Computed values

## MgRbK3As2 in #160
r²SCAN results
remark: without LO-TO splitting
maximum zone-center phonon frequency (no LO-TO splitting): 414 cm^-1

## Nb3Te2 in I4/mmm, +1% biaxial strain in the (001) plane
r2SCAN+D3(BJ) results
remark: without LO-TO splitting
maximum zone-center phonon frequency (no LO-TO splitting): 269 cm^-1

## Mo4Ta in #87, (001) biaxial strain, ε = +2.4%
GGA-PBEsol results
remark: without LO-TO splitting
maximum zone-center phonon frequency (no LO-TO splitting): 242 cm^-1

## AlLuK2O4 in #10
r²SCAN results
remark: without LO-TO splitting
maximum zone-center phonon frequency (no LO-TO splitting): 592 cm^-1

## NiAs-type titanium monosulfide, (10-10) biaxial strain, ε = -2.4%
HSE results
remark: without LO-TO splitting
maximum zone-center phonon frequency (no LO-TO splitting): 380 cm^-1

## Te in P3121, +0.5% uniaxial strain along [0001]
HSE results
remark: without LO-TO splitting
maximum zone-center phonon frequency (no LO-TO splitting): 156 cm^-1
experiment: unstrained Te (hexagonal (trigonal) tellurium, P3121): highest zone-centre phonon = 141.1 cm⁻¹ (Raman)

## AlPdCaSi2 in #119, (100) biaxial strain, ε = +2.4%
HSE results
remark: without LO-TO splitting
maximum zone-center phonon frequency (no LO-TO splitting): 404 cm^-1

## beta-molybdenum digermanide, ε_[001] = +0.8%, uniaxial
SevenNet-0 (machine-learned potential) results
remark: without LO-TO splitting
maximum zone-center phonon frequency (no LO-TO splitting): 210 cm^-1

## Al2GeS in #122, (110) biaxial strain, ε = -1%
SevenNet-l3i5 (machine-learned potential) results
remark: without LO-TO splitting
maximum zone-center phonon frequency (no LO-TO splitting): 324 cm^-1

## TaIrPtNi in Pmmm
HSE results
remark: without LO-TO splitting
maximum zone-center phonon frequency (no LO-TO splitting): 213 cm^-1

## Pt5Ag in Cmmm
GGA-PBEsol results
remark: without LO-TO splitting
maximum zone-center phonon frequency (no LO-TO splitting): 202 cm^-1

## ordered In0.25Al0.75P0.75Sb0.25 in #25
DFT-LDA results
remark: without LO-TO splitting
maximum zone-center phonon frequency (no LO-TO splitting): 428 cm^-1

## Sr5MgS6 in C2/m, -1.2% uniaxial strain along [010]
PET-OMat-S (machine-learned potential) results
remark: without LO-TO splitting
maximum zone-center phonon frequency (no LO-TO splitting): 259 cm^-1

## ordered Mg0.5Hg0.5S in #166, (0001) biaxial strain, ε = +1%
GGA-PBEsol results
remark: without LO-TO splitting
maximum zone-center phonon frequency (no LO-TO splitting): 380 cm^-1

## BaKP in #216
HSE results
remark: without LO-TO splitting
maximum zone-center phonon frequency (no LO-TO splitting): 176 cm^-1

## BiCa2K2As in #99, (001) biaxial strain, ε = +0.75%
r²SCAN results
remark: without LO-TO splitting
maximum zone-center phonon frequency (no LO-TO splitting): 208 cm^-1

## InRuZr2 in #123, lattice fixed to that of Zr2FeIn
HISS results
remark: doubtful: it relaxed to a cell whose proportions differ from the given one's by over 8%; without LO-TO splitting
maximum zone-center phonon frequency (no LO-TO splitting): 219 cm^-1

## PNO in #24, [100] axis strained by +1.6%, remaining dimensions unchanged
r2SCAN+D4 results
remark: without LO-TO splitting
maximum zone-center phonon frequency (no LO-TO splitting): 1285 cm^-1

## Al3PtCo2 in #123
HSE results
remark: without LO-TO splitting
maximum zone-center phonon frequency (no LO-TO splitting): 412 cm^-1

## ScYCO in #186, lattice fixed to that of YAlCO
r²SCAN results
remark: without LO-TO splitting
maximum zone-center phonon frequency (no LO-TO splitting): 762 cm^-1

## Pt2Ti3Si in #123, lattice fixed to that of Ti3Pt2Ga
HSE results
remark: without LO-TO splitting
maximum zone-center phonon frequency (no LO-TO splitting): 333 cm^-1

## Ga2ZnAuLa in #119
MACE-MPA-0 (machine-learned potential) results
remark: without LO-TO splitting
maximum zone-center phonon frequency (no LO-TO splitting): 208 cm^-1

## NaCuC2 in P4/mmm
MACE-MPA-0 (machine-learned potential) results
remark: without LO-TO splitting
maximum zone-center phonon frequency (no LO-TO splitting): 1886 cm^-1

## ScPdCu in Cmcm
PET-OMat-S (machine-learned potential) results
remark: without LO-TO splitting
maximum zone-center phonon frequency (no LO-TO splitting): 234 cm^-1